RhCo2PdO6 in R3, R3 order with 25% unlike pairs
functional: r2SCAN
net moment: 0.10 μB/atom

Al4PtCo3 in Im-3m
functional: r2SCAN
net moment: 0.24 μB/atom

H4NiO2Br2 in C2/m
functional: PBEsol+SOC
net moment: 0.22 μB/atom

Co7Mn in P-6m2
functional: LDA
remark: doubtful
net moment: 0.73 μB/atom

V2BaO5 in C2/m
functional: PBEsol
net moment: 0.17 μB/atom

BiOsBa2O6 in R-3
functional: LDA
net moment: 0.28 μB/atom

Pt3V2S4Se6 in P3m1, +1.5% biaxial strain in the (0001) plane
functional: MS0
net moment: 0.16 μB/atom

Mn6V5Si in Cmmm
functional: PBEsol
net moment: 0.06 μB/atom

Sn4Au3CuEu2 in C222
functional: r2SCAN
net moment: 1.38 μB/atom

Fe2CoGe in P4/mmm
functional: HSE03
net moment: 2.01 μB/atom
lab value: Fe2CoGe (F-43m): saturation moment per atom = 1.25 μB (polycrystal, 5 K, SQUID magnetometry at 5 T)

Co7Cr in P4/mmm
functional: PBEsol+SOC
remark: doubtful
net moment: 0.95 μB/atom

InCoGaF6 in C2
functional: rMS-RPBEl
net moment: 0.33 μB/atom

SbNiF6 in R-3, at 4.5 GPa
functional: SCAN
net moment: 0.14 μB/atom

Ru2Ag3NiIr in Cm
functional: PBEsol
net moment: 0.17 μB/atom

P3-VNaS2
functional: SCAN
remark: not the ground state
net moment: 0.50 μB/atom

Cu2Co2In3Sn in Pmm2, on the lattice of Cu2Au2In3Sn
functional: r2SCAN
net moment: 0.40 μB/atom

H2V2O5 in C2/m, -1.2% biaxial strain in the (001) plane
functional: r2SCAN
net moment: 0.22 μB/atom

Au4Ag3InCo2 in Amm2
functional: r2SCAN
remark: not the ground state
net moment: 0.42 μB/atom

WMoIr2Co4 in Amm2
functional: r2SCAN
net moment: 0.46 μB/atom

Co8Ir in I4/mmm
functional: LDA
net moment: 1.31 μB/atom

Pb3Co2 in P-3m1
functional: WC
net moment: 0.25 μB/atom

IrU2C2 in I4/mmm
functional: PBEsol+SOC
net moment: 0.18 μB/atom

Ni7Sb in Fm-3m
functional: GAM
net moment: 0.31 μB/atom

Ni5Ir in P-62m, -0.75% biaxial strain in the (0001) plane
functional: rMS-RPBEl
net moment: 0.67 μB/atom

L12 PtFe3, +1% biaxial strain in the (111) plane, other dimensions held
functional: r2SCAN
net moment: 2.34 μB/atom
lab value: unstrained Fe0.75Pt0.25 (Pm-3m): saturation moment per atom = 2.15 μB

Cr5CsTe8 in C2/m, at 0.5 GPa
functional: PBEsol
net moment: 1.07 μB/atom

Nb3TiS4Se4 in P3m1, at 6 GPa
functional: r2SCAN+D3(BJ)-ATM
net moment: 0.20 μB/atom

Rb2MoOCl5 in I4mm, -1% biaxial strain in the (110) plane
functional: PBEsol
net moment: 0.11 μB/atom

CrRbS2O8 in P-3
functional: OFR2
net moment: 0.25 μB/atom
lab value: saturation moment per atom = 0.25 μB (powder, 1.8 K, magnetisation against field)

L21 Au2MnIn
functional: r2SCAN
net moment: 1.06 μB/atom

FeB-type MnB in Pnma, -0.75% uniaxial strain along [010]
functional: r2SCAN
net moment: 1.01 μB/atom
lab value: unstrained MnB (Pnma): saturation moment per atom = 0.96 μB

CrAu3 in I4/mmm
functional: PBEsol
net moment: 0.00 μB/atom